Computed values

With DFT (LDA), we obtain for Ge2SnSiO8 (Pm, No. 6) (remark: doubtful: it includes the strain energy of another functional's geometry) an energy of formation of -2.23 eV per atom.
With HSE06@PBE, we obtain for a free-standing 2D crystal of WSSe (R3m, No. 160) (2L) a theoretical smallest direct gap of 1.793 eV. Experimentally, WSSe (alloy, P63/mmc) has an optical gap of 1.77 eV (1 layer, micro-photoluminescence peak).
With MACE-MPA-0 (machine-learned potential), we obtain for the (010) facet of zirconium diphosphide (Pnma, No. 62) (5.2 Å thick film) a surface energy of 1.31 J/m².
Calculations on BaScGa8 (C2/m, No. 12) with rev-vdW-DF2 (remark: doubtful) yield a density of states within about 0.2 eV of the Fermi level of 0.392 states/eV per atom.
With revPBE, we obtain for bismuth at the silicon position (Bi_Si) in CaF2-type cobalt disilicide (1 out of 16) (remark: doubtful: it includes the strain energy of another functional's geometry) a substitution energy of 3.17 eV.
Calculations on LiRuGa2 (Fm-3m, No. 225) with DFT (LDA) yield a density of states within about 0.4 eV of the Fermi level of 0.434 states/eV per atom.
With r2SCAN+SOC, we obtain for Te substituting for P in Sn4As3P (Pm-3m) (1 in 4) (remark: doubtful: it includes the strain energy of another functional's geometry) a substitution energy of -0.48 eV.
With PET-OMat-S (machine-learned potential), we obtain for W5Mo2 (C2/m) a volume of 16.1 Å³ per atom.
Calculations on a free-standing 2D crystal of ScGe2SbS5 (P3m1, No. 156) (1 ML) with PBEsol0 yield a theoretical band gap of 1.61 eV.
Calculations on the (110) facet of beta-cobalt aluminide (6.0 Å thick film) with DFT-r2SCAN (remark: doubtful: it includes the strain energy of another functional's geometry) yield a surface energy of 2.50 J/m².
Calculations on the (10-11) facet of dimolybdenum nitride (R-3m, No. 166) (12.3 Å thick film) with DFT-PBEsol yield a work function of 4.01 eV. Experimentally, Mo2N (phase not stated) has a work function of 5.33 eV.
With MS2, we obtain for AlGaAs2 (Cm, No. 8) an energy of mixing from GaAs and AlAs in the P63mc structure of 1.342 meV/atom.
With PBEsol+D3(BJ), we obtain for the (11-20) facet of K4SeTe (R-3m, No. 166) (8.3 Å thick film) (remark: doubtful: it includes the strain energy of another functional's geometry) a surface energy of 0.38 J/m².
With DFT-PBE, we obtain for the (110) facet of HfTaSi (Fmmm, No. 69) (8.9 Å thick film) a mean distance to the nearest neighbour of 2.654 Å, a distance between the film's outermost nuclei of 7.674 Å and a shortest distance between two atoms of 2.543 Å.
Calculations on tellurium at the antimony position (Te_Sb) (site 2 of 5) in In2Ga4PSb5 (Pm, No. 6) (1 out of 10) with r2SCAN+SOC yield a density of states within about 0.4 eV of the Fermi level of 0.119 states/eV per atom.
Calculations on SmAgCu4 (F-43m, No. 216) with DFT-PBEsol (remark: not the ground state; doubtful) yield a density of states within about 0.4 eV of the Fermi level of 1.443 states/eV per atom and a spin polarisation near the Fermi level of 66.82 %.
With PET-OMat-S (machine-learned potential), we obtain for the (110) facet of HfNiSi (F-43m, No. 216) (6.1 Å thick film) a surface energy of 2.21 J/m².
With revPBE, we obtain for Al substituting for Si in CoNi3Si8 (Pm-3m) (1 in 16) (remark: doubtful: it includes the strain energy of another functional's geometry) a substitution energy of -0.55 eV.
With DFT-r2SCAN, we obtain for the (100) facet of MgHg2Te3 (I-4m2, No. 119) (6.9 Å thick film) a theoretical smallest direct gap of 1.290 eV.
With DFT-PBEsol, we obtain for a free-standing 2D crystal of BiSbTe3 an electron affinity of 4.50 eV.
With DFT-PBEsol, we obtain for a neutral aluminum vacancy (V_Al) (site 3 of 4) in InAl2N3 (P3m1, No. 156) (supercell size: 48 atoms, reference: pure elements) (remark: doubtful) a defect formation energy of 9.12 eV.
Calculations on silver at the magnesium position (Ag_Mg) (site 1 of 4) in Mg4GeSiO8 (Ima2, No. 46) (1 out of 8) with DFT-PBE yield a lattice constant a of 5.865 Å, a lattice constant b of 8.640 Å, a lattice constant c of 11.72 Å, a mean distance from the doped site to its 6 nearest neighbours of 2.253 Å and a change in volume per atom of 3.516 %.
Calculations on mercury at the gold position (Hg_Au) in rubidium auride (Pm-3m, No. 221) (1 out of 16) with RPBE (remark: doubtful: it includes the strain energy of another functional's geometry) yield a substitution energy of -0.20 eV.
Calculations on a neutral Mo vacancy (site 1 of 2) in WMo3C4 (Pmm2) (32-atom cell) with PW91 yield a density of states within about 0.4 eV of the Fermi level of 0.322 states/eV per atom.
Calculations on a neutral nitrogen vacancy (V_N) (next to 6 Ti) in HfTi2N3 (P-3m1, No. 164) (supercell size: 24 atoms, reference: pure elements) with DFT-r2SCAN yield a defect formation energy of 3.28 eV.
Calculations on the (11-20) surface of ZrNbCN (R3m) (8.0 Å film) with DFT-PBEsol yield a work function of 3.29 eV.
With LAK, we obtain for PtPd2NiSi2Ge2 (Pm, No. 6) a theoretical band gap of 0.00 eV.
With vdW-DF, we obtain for a neutral cadmium vacancy (V_Cd) (site 4 of 6) in Cd3SSe2 (Cm, No. 8) (supercell size: 36 atoms, reference: pure elements) (remark: doubtful: it includes the strain energy of another functional's geometry) a defect formation energy of 2.74 eV.
Calculations on MgCd3S2Te2 (R3m, No. 160) with DFT-PBEsol (remark: without LO-TO splitting) yield a top optical phonon of 361 cm⁻¹.
With DFT-PBE, we obtain for BaSrZr2O6 (Imm2) (remark: doubtful: it includes the strain energy of another functional's geometry) an energy of formation of -3.27 eV per atom.
Calculations on a neutral nitrogen vacancy (V_N) (next to 1 Ge and 2 Si) in GeSi5N8 (I-4, No. 82) (supercell of 28 atoms) with PBEsol+D3(BJ) yield a net spin moment of the cell of 1 μB and a largest spin moment on one atom of 0.314 μB.
Calculations on the (001) facet of NaBiO2 (P2_1/m, No. 11) (19.4 Å thick film) with DFT-r2SCAN (remark: doubtful: the cells may differ in a second way, such as a distortion that only some of them made, so their differences needn't come from the stated change) yield an ionization potential of 4.40 eV.